Relaxed structures from a DFT study of vanadium (V, which isn't a vacancy) on Y's site in Y3Al5O12 (Ia-3d)

They can include metastable forms and reference structures, such as a clean host or a free molecule. Learned potentials proposed many of the starting structures, and made any amorphous part.

A periodic cell (Al20O48VY11, charge -1, atomic moments summing to 2.7 μB), relaxed in r2SCAN with forces of up to 0.18 eV/Å left:
80
Lattice="6.0052 6.0052 -6.0052 6.0052 6.0052 6.0052 6.0052 -6.0052 -6.0052" pbc="T T T"
O 11.719 0.56 -10.2
Al 10.581 -0.024 -8.98
Al 14.972 2.971 -8.986
O 13.215 2.564 -8.614
O 9.399 1.192 -8.412
Al 11.991 3.015 -7.487
O 8.399 3.332 -7.222
O 7.789 -0.38 -6.616
O 6.614 -4.24 -6.37
O 11.39 1.786 -6.364
O 12.589 4.215 -6.328
Al 9.005 -1.514 -6.003
Y 9.01 1.474 -6.008
Al 9.022 4.466 -6.025
Y 15.008 4.498 -5.996
Al 6.002 5.982 -5.986
Al 11.996 6.001 -5.991
O 6.599 1.765 -5.643
O 10.212 -0.382 -5.382
O 7.79 5.566 -5.438
O 13.789 6.366 -5.388
O 8.396 -2.634 -4.791
O 14.409 2.643 -4.774
O 9.614 3.345 -4.795
Y 6.022 -3.06 -4.461
Al 5.98 2.969 -4.51
Y 12 2.986 -4.48
O 6.374 -0.611 -4.207
O 12.349 0.608 -4.189
O 11.609 5.412 -4.2
O 8.634 1.202 -3.604
O 15.398 4.785 -3.587
O 9.294 7.203 -3.617
O 4.779 2.378 -3.362
O 7.205 3.556 -3.4
O 13.214 8.374 -3.358
V 7.582 5.721 -3.312
Y 4.491 -0.016 -2.999
Al 7.505 -0.017 -2.989
Y 10.5 -0.012 -2.994
Al 3 2.992 -2.988
Al 8.992 2.988 -3.002
Al 10.441 6.01 -2.995
Y 13.508 5.989 -2.998
Al 15.011 8.988 -3.004
O 4.758 -2.398 -2.614
O 10.783 2.393 -2.612
O 13.216 3.598 -2.621
O 8.665 -1.198 -2.37
O 2.621 1.199 -2.398
O 9.323 4.77 -2.424
O 6.366 0.576 -1.779
O 11.61 6.589 -1.784
O 5.619 5.335 -1.729
Y 6.001 3.041 -1.501
Al 12.004 2.991 -1.48
Y 11.989 8.983 -1.495
O 8.384 2.614 -1.209
O 3.585 3.34 -1.2
O 9.608 8.627 -1.195
O 4.212 -0.384 -0.602
O 10.225 0.365 -0.569
O 7.781 6.366 -0.479
O 11.402 4.201 -0.351
Y 2.982 1.476 0.041
Al 8.999 1.497 0.014
Y 8.977 4.518 -0.029
Al 6.021 5.995 -0.018
Al 11.996 5.981 0.009
Al 8.997 7.497 0.02
O 5.389 1.777 0.368
O 6.607 4.191 0.406
O 11.384 10.196 0.369
O 10.227 6.369 0.621
O 9.603 2.625 1.223
Al 5.992 2.974 1.513
O 8.62 4.775 2.407
O 4.773 3.565 2.645
Al 7.492 5.992 3.007
O 6.357 5.378 4.222

A periodic cell (Al20O48VY11, atomic moments summing to 1.9 μB), relaxed in r2SCAN with forces of up to 0.17 eV/Å left:
80
Lattice="6.0052 6.0052 -6.0052 6.0052 6.0052 6.0052 6.0052 -6.0052 -6.0052" pbc="T T T"
O 11.759 0.612 -10.167
Al 10.572 -0.008 -9.001
Al 9.025 2.994 -9.007
O 13.237 2.286 -8.634
O 9.408 1.2 -8.407
Al 12.023 2.956 -7.509
O 8.408 3.372 -7.209
O 7.785 -0.377 -6.62
O 6.615 -4.229 -6.382
O 11.399 1.767 -6.372
O 12.611 4.195 -6.386
Al 9.005 -1.508 -6.014
Y 9.012 1.492 -6.01
Al 8.992 4.496 -5.965
Y 15.015 4.497 -6.003
Al 6.023 5.99 -5.977
Al 11.995 5.992 -6.011
O 6.594 1.771 -5.659
O 10.241 -0.386 -5.44
O 13.789 6.362 -5.404
O 7.786 5.625 -5.293
O 8.4 -2.635 -4.79
O 14.419 2.634 -4.794
O 9.621 3.354 -4.783
Y 6.016 -3.012 -4.511
Al 5.999 2.986 -4.517
Y 12.005 2.994 -4.51
O 6.373 -0.616 -4.231
O 12.377 0.591 -4.213
O 11.611 5.39 -4.217
O 8.65 1.187 -3.614
O 15.415 4.798 -3.603
O 9.27 7.168 -3.615
O 4.787 2.383 -3.38
O 7.221 3.553 -3.401
O 13.236 8.394 -3.372
V 7.509 6.12 -3.059
Y 4.504 -0.007 -3.008
Al 7.503 -0.016 -3.01
Y 10.51 -0.009 -3.007
Al 3.014 3 -3.008
Al 8.974 3.015 -3.016
Al 10.447 5.984 -3.012
Y 13.512 5.998 -3.01
Al 9 8.98 -3.002
O 4.817 -2.417 -2.636
O 10.778 2.42 -2.632
O 13.232 3.601 -2.643
O 8.629 -1.241 -2.403
O 2.632 1.211 -2.399
O 9.227 4.85 -2.418
O 5.777 5.4 -1.858
O 6.372 0.583 -1.791
O 11.607 6.589 -1.812
Y 6.032 3.016 -1.527
Al 12.015 2.993 -1.511
Y 12.012 8.997 -1.508
O 8.404 2.619 -1.219
O 3.616 3.375 -1.222
O 9.619 8.634 -1.224
O 4.191 -0.379 -0.598
O 10.237 0.366 -0.57
O 7.788 6.397 -0.62
O 11.394 4.208 -0.39
Y 2.992 1.494 0.001
Al 9.004 1.496 0.005
Y 8.98 4.51 -0.032
Al 6.034 6.002 -0.033
Al 11.996 5.995 -0.017
Al 9.01 7.506 -0.011
O 5.392 1.776 0.368
O 6.618 4.21 0.365
O 11.405 10.217 0.367
O 10.215 6.364 0.597
O 9.624 2.623 1.214
Al 6.014 2.988 1.491
O 8.643 4.778 2.404
O 4.784 3.57 2.622
Al 7.511 5.995 3.005
O 6.386 5.395 4.234

A periodic cell (Al40O96VY23, charge +2), relaxed in r2SCAN:
160
Lattice="0 0 -12.0104 0 12.0104 0 12.0104 0 0" pbc="T T T"
Al 9.013 1.492 -11.975
Al 3.003 4.493 -11.996
Y 9.005 4.503 -12.003
Al 6.005 6.004 -12.009
Al 9.006 7.51 -12.009
Y 9.017 10.505 -12.004
Al 5.989 12.007 -12.004
O 0.596 7.771 -11.667
O 5.364 1.772 -11.596
O 6.621 4.208 -11.63
O 11.429 10.229 -11.637
O 1.812 11.629 -11.554
O 7.778 0.36 -11.379
O 4.226 5.618 -11.394
O 10.22 6.37 -11.407
O 9.666 2.602 -10.762
O 2.384 3.367 -10.755
O 8.41 8.655 -10.792
O 3.579 9.38 -10.788
Al 6.032 2.987 -10.502
Y 0.031 3.054 -10.519
Y 5.992 9.014 -10.514
Al 11.993 8.974 -10.531
O 0.365 5.385 -10.226
O 6.368 6.623 -10.205
O 5.544 11.417 -10.193
O 0.04 0.567 -9.938
O 8.654 4.783 -9.597
O 2.653 7.171 -9.626
O 9.463 10.825 -9.601
O 3.137 1.222 -9.501
O 7.247 2.384 -9.361
O 4.8 3.576 -9.377
O 10.777 8.386 -9.383
O 1.19 9.459 -9.389
Al 2.91 8.938 -9.073
Al 4.401 0.037 -9.011
Y 7.504 0.003 -9.005
Al 10.607 0.002 -8.981
Al 9.036 2.993 -8.997
Al 3.051 3.07 -8.993
Al 1.493 5.997 -9.016
Y 4.516 6.008 -9.013
Al 7.515 6.008 -9.001
Y 10.505 6.029 -9.011
Al 9.02 9.015 -9.012
V 1.499 0.378 -8.626
O 10.848 3.601 -8.644
O 4.735 8.524 -8.644
O 7.23 9.639 -8.648
O 1.24 2.27 -8.495
O 9.45 1.201 -8.399
O 2.607 4.771 -8.404
O 8.636 7.232 -8.392
O 2.946 11.101 -8.441
O 5.558 0.61 -7.808
O 6.377 5.392 -7.794
O 0.381 6.623 -7.798
O 11.876 11.527 -7.794
Y 6.034 3.031 -7.493
Y 0.033 8.985 -7.537
Al 5.994 9.044 -7.517
Al 11.958 3.018 -7.435
O 3.627 2.676 -7.218
O 8.432 3.366 -7.214
O 2.428 8.683 -7.236
O 9.646 9.423 -7.237
O 1.755 0.514 -6.729
O 10.234 5.639 -6.614
O 4.22 6.386 -6.638
O 7.762 11.658 -6.624
O 0.614 4.225 -6.364
O 6.593 7.818 -6.393
O 5.341 10.257 -6.408
O 11.38 1.791 -6.331
Al 5.973 0.011 -6.015
Y 8.976 1.515 -5.977
Al 3.051 1.573 -5.989
Y 3.011 4.539 -5.974
Al 9.014 4.518 -5.996
Al 0.003 6.022 -6.004
Al 6.01 6.022 -6.006
Al 3.014 7.521 -6.027
Y 9.015 7.519 -6.012
Y 2.966 10.502 -5.951
Al 8.978 10.517 -6.022
Al 11.959 0.018 -5.937
O 11.414 7.809 -5.652
O 6.577 1.795 -5.642
O 5.4 4.234 -5.626
O 0.613 10.264 -5.645
O 4.161 0.364 -5.407
O 7.794 5.653 -5.41
O 1.796 6.395 -5.415
O 10.21 11.643 -5.434
O 2.384 2.645 -4.783
O 9.609 3.384 -4.775
O 3.603 8.655 -4.805
O 8.389 9.39 -4.801
Al 5.994 3.013 -4.491
Y 11.997 3.035 -4.469
Y 6.004 9.016 -4.506
Al 12.005 9.024 -4.516
O 0.39 0.604 -4.233
O 11.644 5.407 -4.223
O 5.631 6.62 -4.222
O 6.355 11.422 -4.226
O 8.632 1.215 -3.616
O 3.363 4.786 -3.603
O 9.375 7.226 -3.615
O 2.632 10.793 -3.623
O 4.775 2.395 -3.37
O 7.214 3.6 -3.356
O 1.209 8.409 -3.389
O 10.784 9.627 -3.39
Al 7.494 0.007 -3.002
Al 2.995 3.004 -2.986
Al 8.999 3.003 -2.987
Y 1.499 6.01 -2.999
Al 4.506 6 -3.004
Y 7.504 6.011 -2.998
Al 10.502 6.006 -3.008
Al 3.003 8.996 -3.004
Al 9.004 9.011 -3.005
Al 1.505 12.003 -3.007
Y 4.504 12.008 -2.979
Y 10.494 12.008 -2.995
O 10.788 2.372 -2.622
O 1.202 3.595 -2.614
O 7.219 8.415 -2.636
O 4.788 9.612 -2.639
O 2.618 1.21 -2.386
O 9.377 4.787 -2.389
O 3.368 7.214 -2.41
O 8.641 10.815 -2.385
O 6.373 0.616 -1.778
O 5.633 5.394 -1.784
O 11.64 6.6 -1.795
O 0.345 11.395 -1.829
Y 5.994 2.997 -1.49
Al 11.995 2.983 -1.487
Al 6.001 9.011 -1.5
Y 12.005 8.991 -1.517
O 8.415 2.616 -1.19
O 3.595 3.357 -1.2
O 9.616 8.643 -1.216
O 2.404 9.352 -1.237
O 1.79 5.62 -0.601
O 7.789 6.373 -0.594
O 4.233 11.635 -0.623
O 10.273 0.365 -0.482
O 11.406 4.204 -0.354
O 5.393 7.793 -0.367
O 6.599 10.227 -0.354
O 0.573 1.775 -0.328
Al 0.088 11.95 -0.053
Y 2.965 1.472 -0.02
Al 12.006 6.005 -0.013
Y 3.004 7.491 -0.021
Al 3.017 10.488 -0.033

A periodic cell (Al40O96VY23, atomic moments summing to 1.9 μB), relaxed in r2SCAN:
160
Lattice="0 0 -12.0104 0 12.0104 0 12.0104 0 0" pbc="T T T"
Y 2.972 1.474 -11.984
Al 9.007 1.499 -11.991
Al 3.002 4.494 -12.001
Y 9.013 4.503 -12.001
Al 6.005 6.004 -12.006
Y 2.998 7.502 -12.005
Al 9.008 7.51 -12.009
Y 9.019 10.513 -12.003
Al 0.046 11.995 -11.978
Al 5.994 12.008 -12.003
O 0.598 7.786 -11.655
O 5.388 1.779 -11.619
O 6.613 4.213 -11.632
O 11.404 10.224 -11.638
O 1.794 11.628 -11.469
O 7.784 0.367 -11.392
O 4.22 5.627 -11.399
O 10.221 6.374 -11.406
O 9.628 2.623 -10.779
O 2.387 3.37 -10.775
O 8.407 8.647 -10.793
O 3.61 9.38 -10.795
Y 0.025 2.988 -10.499
Al 6.014 2.995 -10.502
Y 5.994 9.016 -10.506
Al 12.008 9.001 -10.516
O 0.371 5.401 -10.222
O 6.37 6.615 -10.212
O 5.596 11.409 -10.204
O 11.813 0.624 -10.124
O 3.247 1.187 -9.581
O 8.647 4.79 -9.603
O 2.651 7.21 -9.613
O 9.418 10.815 -9.61
O 7.232 2.394 -9.366
O 4.786 3.581 -9.376
O 10.786 8.398 -9.382
O 1.209 9.548 -9.391
Al 4.432 0.002 -9.002
Y 7.507 0.004 -9.004
Al 10.581 0.006 -9.006
Al 3.003 2.998 -8.996
Al 9.026 2.998 -8.999
Al 1.505 6.01 -9.012
Y 4.503 6.011 -9.006
Al 7.51 6.007 -9.003
Y 10.515 6.016 -9.007
Al 2.957 9.04 -9.024
Al 9.019 9.016 -9.011
V 1.501 0.218 -8.792
O 1.228 2.329 -8.577
O 10.818 3.606 -8.636
O 4.769 8.468 -8.634
O 7.23 9.627 -8.642
O 9.412 1.206 -8.402
O 2.624 4.779 -8.404
O 8.637 7.226 -8.396
O 3.201 10.894 -8.386
O 5.601 0.607 -7.803
O 6.374 5.397 -7.792
O 0.376 6.611 -7.795
O 11.766 11.436 -7.821
Y 6.007 3.009 -7.501
Al 12.005 2.997 -7.485
Y 0.032 9.034 -7.535
Al 6.007 9.027 -7.509
O 3.623 2.65 -7.216
O 8.415 3.37 -7.217
O 2.399 8.647 -7.22
O 9.625 9.4 -7.229
O 1.774 0.432 -6.68
O 10.227 5.64 -6.611
O 4.219 6.38 -6.617
O 7.782 11.653 -6.614
O 11.39 1.792 -6.358
O 0.609 4.219 -6.371
O 6.605 7.804 -6.381
O 5.386 10.24 -6.385
Al 0 0.012 -6.011
Al 5.988 0.009 -6.011
Al 3.009 1.523 -6.012
Y 9.006 1.507 -6
Y 3.004 4.512 -5.995
Al 9.012 4.511 -6.002
Al 0.005 6.016 -6.01
Al 6.008 6.011 -6.005
Al 3.007 7.517 -6.009
Y 9.018 7.518 -6.012
Y 2.977 10.52 -6.021
Al 8.999 10.517 -6.014
O 6.598 1.792 -5.638
O 5.403 4.224 -5.629
O 11.411 7.805 -5.649
O 0.616 10.243 -5.638
O 4.195 0.372 -5.403
O 7.796 5.645 -5.404
O 1.794 6.38 -5.403
O 10.228 11.643 -5.427
O 2.394 2.637 -4.79
O 9.611 3.379 -4.784
O 3.611 8.652 -4.798
O 8.401 9.387 -4.795
Y -0.001 3.013 -4.496
Al 6.001 3.006 -4.497
Al 0.001 9.017 -4.514
Y 6.001 9.017 -4.506
O 0.379 0.604 -4.229
O 11.642 5.406 -4.223
O 5.636 6.613 -4.217
O 6.367 11.415 -4.219
O 8.639 1.216 -3.611
O 3.371 4.786 -3.602
O 9.377 7.224 -3.611
O 2.632 10.796 -3.607
O 4.786 2.398 -3.368
O 7.218 3.604 -3.363
O 1.213 8.405 -3.381
O 10.794 9.619 -3.381
Y 4.498 0.001 -2.992
Al 7.503 0.006 -3.001
Y 10.511 0.002 -2.997
Al 2.998 2.999 -2.992
Al 9.006 3.003 -2.997
Y 1.501 6.006 -3.002
Al 4.505 6.002 -3.001
Y 7.507 6.008 -3.001
Al 10.509 6.008 -3.006
Al 3.003 9.007 -3.007
Al 9.009 9.013 -3.004
Al 1.498 12.007 -2.999
O 10.794 2.391 -2.628
O 1.209 3.606 -2.628
O 7.222 8.41 -2.635
O 4.792 9.613 -2.634
O 2.627 1.214 -2.397
O 9.377 4.792 -2.396
O 3.371 7.218 -2.405
O 8.644 10.807 -2.393
O 6.376 0.612 -1.783
O 5.636 5.397 -1.784
O 11.642 6.603 -1.79
O 0.352 11.406 -1.797
Y 5.995 2.996 -1.491
Al 12.007 2.999 -1.492
Y 0.005 9.013 -1.506
Al 6.006 9.01 -1.498
O 8.409 2.628 -1.204
O 3.603 3.359 -1.203
O 9.613 8.641 -1.217
O 2.404 9.363 -1.222
O 1.79 5.627 -0.603
O 7.792 6.373 -0.598
O 4.227 11.636 -0.61
O 10.245 0.374 -0.539
O 0.604 1.789 -0.361
O 11.403 4.211 -0.356
O 5.4 7.792 -0.367
O 6.607 10.225 -0.361
Al 0 6.002 -0.001
Al 3.005 10.503 -0.006

A periodic cell (Al40O96VY23, charge -1, atomic moments summing to 2.7 μB), relaxed in r2SCAN:
160
Lattice="0 0 -12.0104 0 12.0104 0 12.0104 0 0" pbc="T T T"
Y 2.969 1.461 -11.961
Al 9.008 1.495 -12.007
Al 3.001 4.488 -12.007
Y 9.012 4.499 -12.005
Y 3.001 7.495 -12.003
Y 9.023 10.507 -12.006
Al 0.029 12 -11.989
Al 5.998 12.006 -12.003
O 0.596 7.78 -11.67
O 5.4 1.781 -11.628
O 6.611 4.211 -11.636
O 11.394 10.208 -11.649
O 1.786 11.623 -11.552
O 7.79 0.363 -11.399
O 4.223 5.622 -11.412
O 10.217 6.374 -11.409
O 9.604 2.631 -10.795
O 2.387 3.374 -10.782
O 8.4 8.641 -10.798
O 3.62 9.369 -10.81
Y 0.011 2.954 -10.498
Al 6.005 2.996 -10.503
Y 5.991 9.013 -10.511
Al 12.006 8.988 -10.522
O 11.688 0.635 -10.243
O 0.371 5.409 -10.225
O 6.375 6.606 -10.223
O 5.61 11.408 -10.211
O 3.309 1.216 -9.58
O 8.638 4.791 -9.613
O 2.664 7.193 -9.628
O 9.405 10.807 -9.61
O 7.222 2.394 -9.369
O 4.789 3.6 -9.373
O 10.776 8.395 -9.389
O 1.217 9.467 -9.395
Y 7.507 0 -9.008
Al 10.584 0.008 -9.026
Al 2.996 2.999 -8.997
Al 9.014 2.997 -9.008
Al 1.508 6.008 -9.012
Y 4.506 6.007 -9.008
Al 7.508 6.006 -9.006
Y 10.516 6.013 -9.012
Al 2.974 9.029 -9.019
Al 9.016 9.016 -9.013
Al 4.43 11.992 -9
V 1.502 0.295 -8.713
O 1.207 2.439 -8.59
O 10.787 3.616 -8.637
O 4.79 8.405 -8.641
O 7.224 9.619 -8.645
O 9.404 1.208 -8.412
O 2.638 4.793 -8.391
O 8.635 7.223 -8.399
O 3.326 10.775 -8.373
O 5.61 0.596 -7.8
O 6.378 5.398 -7.79
O 0.373 6.601 -7.796
O 11.705 11.438 -7.792
Y 6.001 2.995 -7.504
Al 11.987 3.027 -7.489
Al 6.006 9.011 -7.513
Y 0.034 9.057 -7.546
O 3.622 2.647 -7.203
O 8.406 3.37 -7.22
O 2.396 8.621 -7.211
O 9.614 9.39 -7.227
O 1.796 0.418 -6.569
O 10.221 5.638 -6.611
O 4.223 6.374 -6.602
O 7.792 11.649 -6.614
O 11.391 1.805 -6.36
O 0.6 4.229 -6.358
O 6.609 7.795 -6.378
O 5.41 10.224 -6.376
Y 2.992 10.52 -6.053
Al 0.008 0.011 -6.009
Al 6 0 -6.011
Al 3.027 1.519 -5.981
Y 9.013 1.504 -6.013
Y 3.003 4.513 -6
Al 9.006 4.508 -6.007
Al 0.002 6.019 -6.01
Al 6.008 6.006 -6.005
Al 3.008 7.509 -5.998
Y 9.019 7.516 -6.016
Al 9.008 10.516 -6.012
O 11.409 7.801 -5.653
O 6.608 1.788 -5.637
O 5.407 4.218 -5.631
O 0.617 10.236 -5.634
O 4.227 0.371 -5.391
O 7.795 5.641 -5.401
O 1.793 6.377 -5.393
O 10.225 11.646 -5.408
O 2.404 2.65 -4.778
O 9.607 3.377 -4.79
O 3.615 8.649 -4.794
O 8.403 9.382 -4.797
Y 0.001 3.008 -4.495
Al 6.008 3.001 -4.5
Al 0.002 9.012 -4.52
Y 6.002 9.013 -4.508
O 0.365 0.617 -4.215
O 11.64 5.409 -4.221
O 5.638 6.609 -4.216
O 6.376 11.406 -4.217
O 8.636 1.218 -3.61
O 3.374 4.787 -3.599
O 9.376 7.22 -3.614
O 2.633 10.793 -3.599
O 4.793 2.397 -3.37
O 7.219 3.606 -3.366
O 1.214 8.399 -3.386
O 10.792 9.606 -3.386
Al 7.506 0.002 -3.002
Y 10.508 0.001 -3.001
Al 3.001 2.998 -2.988
Al 9.006 3.003 -3.002
Y 1.502 6.005 -3.002
Al 4.506 6.001 -3.001
Y 7.507 6.005 -3.003
Al 10.508 6.007 -3.007
Al 3.004 9.007 -3.011
Al 9.01 9.009 -3.007
Al 1.496 12.005 -3
Y 4.497 12.006 -2.995
O 10.791 2.406 -2.634
O 1.211 3.615 -2.631
O 7.223 8.403 -2.638
O 4.796 9.61 -2.634
O 2.63 1.212 -2.407
O 9.376 4.792 -2.399
O 3.373 7.215 -2.407
O 8.639 10.796 -2.402
O 6.379 0.609 -1.785
O 5.639 5.394 -1.788
O 11.641 6.601 -1.793
O 0.339 11.39 -1.815
Y 5.995 2.992 -1.492
Al 12.006 3.01 -1.498
Y 0.003 9.015 -1.512
Al 6.01 9.006 -1.501
O 8.405 2.63 -1.213
O 3.605 3.354 -1.207
O 9.609 8.636 -1.221
O 2.407 9.348 -1.228
O 10.224 0.367 -0.602
O 1.789 5.622 -0.608
O 7.791 6.371 -0.605
O 4.238 11.629 -0.613
O 0.608 1.796 -0.387
O 11.398 4.214 -0.359
O 5.405 7.788 -0.372
O 6.614 10.221 -0.367
Al -0.001 5.998 -0.001
Al 6.004 6.001 0.001
Al 9.004 7.508 -0.002
Al 3.008 10.497 -0.02

A periodic cell (Al40O96VY23, charge +1, atomic moments summing to 1 μB), relaxed in r2SCAN:
160
Lattice="0 0 -12.0104 0 12.0104 0 12.0104 0 0" pbc="T T T"
Al 9.009 1.496 -11.984
Al 3.002 4.494 -11.993
Y 9.01 4.503 -12.004
Al 6.003 6.005 -12.006
Al 0.065 11.977 -11.998
Al 5.992 12.007 -12.006
O 0.6 7.784 -11.653
O 5.367 1.774 -11.607
O 6.611 4.211 -11.629
O 11.415 10.224 -11.647
O 7.78 0.364 -11.388
O 4.218 5.627 -11.39
O 10.222 6.372 -11.409
O 1.812 11.631 -11.447
O 9.65 2.612 -10.771
O 2.391 3.354 -10.766
O 8.411 8.651 -10.795
O 3.599 9.374 -10.797
Y 0.026 3.02 -10.505
Al 6.016 2.991 -10.502
Y 5.994 9.01 -10.511
Al 12.001 8.999 -10.523
O 0.369 5.391 -10.224
O 6.366 6.621 -10.207
O 5.577 11.413 -10.203
O 11.909 0.555 -10.071
O 8.65 4.788 -9.603
O 2.638 7.214 -9.609
O 9.435 10.817 -9.608
O 3.179 1.171 -9.496
O 7.235 2.391 -9.366
O 4.78 3.566 -9.375
O 10.789 8.392 -9.384
O 1.191 9.574 -9.393
Al 4.431 -0.001 -8.997
Y 7.506 0.005 -9.005
Al 10.58 0.007 -9.001
Al 3.006 3.023 -8.985
Al 9.027 2.999 -8.998
Al 1.496 6.01 -9.013
Y 4.5 6.014 -9.007
Al 7.51 6.007 -9.002
Y 10.51 6.02 -9.009
Al 2.938 9.025 -9.042
Al 9.021 9.013 -9.014
V 1.5 0.23 -8.793
O 1.212 2.275 -8.565
O 10.829 3.606 -8.637
O 4.753 8.497 -8.638
O 7.232 9.632 -8.646
O 9.426 1.207 -8.404
O 2.609 4.774 -8.41
O 8.638 7.228 -8.395
O 3.11 10.938 -8.446
O 5.587 0.606 -7.803
O 6.37 5.395 -7.795
O 0.375 6.621 -7.795
O 11.828 11.512 -7.833
Y 6.015 3.021 -7.497
Al 11.993 2.995 -7.472
Y 0.03 9.006 -7.534
Al 6.003 9.035 -7.514
O 3.619 2.667 -7.217
O 8.422 3.369 -7.216
O 2.401 8.663 -7.228
O 9.643 9.412 -7.236
O 1.791 0.446 -6.742
O 10.229 5.643 -6.611
O 4.217 6.383 -6.628
O 7.777 11.655 -6.619
O 0.612 4.219 -6.376
O 6.599 7.81 -6.388
O 5.365 10.248 -6.397
O 11.393 1.792 -6.343
Al 5.986 0.011 -6.01
Al 12.007 0.023 -5.99
Al 3.019 1.537 -6.016
Y 8.998 1.512 -5.988
Y 3.007 4.521 -5.983
Al 9.012 4.515 -6
Al 0.003 6.017 -6.007
Al 6.007 6.015 -6.005
Al 3.007 7.52 -6.019
Y 9.015 7.519 -6.009
Y 2.975 10.515 -5.996
Al 8.996 10.518 -6.018
O 0.614 10.254 -5.653
O 6.59 1.794 -5.64
O 5.401 4.229 -5.626
O 11.414 7.81 -5.648
O 4.183 0.373 -5.404
O 7.794 5.65 -5.407
O 1.793 6.386 -5.409
O 10.232 11.644 -5.443
O 2.39 2.633 -4.791
O 9.611 3.383 -4.78
O 3.606 8.652 -4.803
O 8.401 9.39 -4.799
Al 5.999 3.01 -4.494
Y 12.006 3.026 -4.489
Al 0 9.026 -4.516
Y 6.002 9.015 -4.508
O 0.394 0.6 -4.237
O 11.645 5.405 -4.223
O 5.633 6.616 -4.218
O 6.363 11.417 -4.222
O 8.642 1.214 -3.614
O 3.367 4.787 -3.604
O 9.379 7.226 -3.612
O 2.633 10.797 -3.619
O 4.783 2.399 -3.366
O 7.218 3.602 -3.359
O 1.213 8.411 -3.386
O 10.795 9.63 -3.383
Y 4.503 0.001 -2.992
Al 7.502 0.007 -3.002
Y 10.512 0.002 -2.998
Al 2.998 3.003 -2.993
Al 9.005 3.004 -2.994
Y 1.501 6.008 -3.002
Al 4.504 6.004 -3.001
Y 7.506 6.009 -3.001
Al 10.509 6.008 -3.007
Al 3.003 9.005 -3.007
Al 9.009 9.014 -3.006
Al 1.506 12.007 -3.002
O 10.795 2.381 -2.626
O 1.209 3.599 -2.623
O 7.222 8.415 -2.637
O 4.79 9.613 -2.638
O 2.626 1.215 -2.387
O 9.379 4.791 -2.393
O 3.368 7.219 -2.405
O 8.647 10.813 -2.389
O 6.375 0.615 -1.782
O 5.633 5.397 -1.783
O 11.645 6.605 -1.792
O 0.364 11.412 -1.797
Y 5.998 3.001 -1.49
Al 12.005 2.99 -1.489
Y 0.002 9.003 -1.511
Al 6.004 9.011 -1.501
O 8.414 2.622 -1.198
O 3.599 3.362 -1.201
O 9.615 8.641 -1.219
O 2.401 9.368 -1.226
O 1.79 5.623 -0.598
O 7.79 6.372 -0.596
O 4.223 11.637 -0.618
O 10.261 0.372 -0.51
O 11.406 4.207 -0.358
O 5.398 7.791 -0.369
O 6.602 10.226 -0.359
O 0.599 1.782 -0.343
Y 2.972 1.476 -0.008
Al -0.001 6.004 -0.005
Y 3 7.499 -0.007
Al 9.008 7.51 -0.001
Al 3.011 10.498 -0.01
Y 9.018 10.51 0.001

A periodic cell (Al20O48VY11, charge +2), relaxed in r2SCAN with forces of up to 0.14 eV/Å left:
80
Lattice="6.0052 6.0052 -6.0052 6.0052 6.0052 6.0052 6.0052 -6.0052 -6.0052" pbc="T T T"
O 11.991 0.45 -10.089
Al 10.6 -0.013 -9.029
Al 9.042 2.991 -9.014
O 13.217 2.534 -8.62
O 9.463 1.189 -8.435
Al 11.995 3.041 -7.495
O 8.44 3.347 -7.233
O 7.801 -0.371 -6.619
O 6.635 -4.229 -6.353
O 11.447 1.775 -6.391
O 12.606 4.236 -6.345
Al 9.03 -1.511 -6.021
Y 9.028 1.488 -6.028
Al 9.062 4.473 -6.02
Y 15.03 4.51 -6.018
Al 12.008 6.001 -5.991
O 6.624 1.809 -5.625
O 10.269 -0.377 -5.462
O 7.838 5.578 -5.393
O 13.804 6.378 -5.401
O 8.453 -2.665 -4.798
O 14.444 2.609 -4.832
O 9.635 3.348 -4.788
Y 6.071 -2.958 -4.489
Y 12.049 2.994 -4.513
Al 6.012 3.056 -4.532
O 12.445 0.594 -4.272
O 6.394 -0.603 -4.23
O 11.591 5.426 -4.198
O 8.627 1.252 -3.615
O 15.46 4.795 -3.63
O 9.013 7.023 -3.45
O 4.864 2.414 -3.37
O 7.212 3.871 -3.377
O 13.258 8.399 -3.383
Al 8.955 -2.963 -2.974
Y 4.522 -0.011 -3.014
Al 7.515 0.018 -3.006
Y 10.538 -0.007 -3.018
Al 3.046 3.006 -3.031
Al 9.071 2.97 -3.017
V 7.518 5.791 -2.969
Al 10.446 6.003 -2.993
Y 13.527 6.006 -3.013
O 13.265 3.603 -2.651
O 4.792 -2.375 -2.644
O 10.825 2.407 -2.634
O 9.217 4.801 -2.481
O 8.678 -1.164 -2.403
O 2.666 1.221 -2.411
O 5.875 5.449 -1.878
O 6.385 0.619 -1.785
O 11.598 6.616 -1.801
Y 6.024 2.929 -1.469
Al 12.052 2.998 -1.5
Y 12.03 9 -1.519
O 9.632 8.658 -1.252
O 8.425 2.629 -1.241
O 3.662 3.388 -1.243
O 7.843 6.342 -0.858
O 4.229 -0.365 -0.624
O 10.284 0.375 -0.544
O 11.402 4.224 -0.404
Y 2.981 1.484 -0.052
Al 9.028 7.502 -0.083
Al 0.076 -0.031 -0.032
Al 9.03 1.491 -0.006
Y 9.03 4.475 0.04
Al 6.046 6.018 -0.018
Al 12.014 6.012 -0.012
O 6.632 4.216 0.344
O 11.427 10.243 0.333
O 5.373 1.778 0.396
O 10.203 6.363 0.579
O 9.674 2.599 1.212
Al 6.023 3.002 1.499
O 8.662 4.776 2.361
O 4.773 3.54 2.621
Al 7.551 6.003 2.97
O 6.41 5.41 4.182
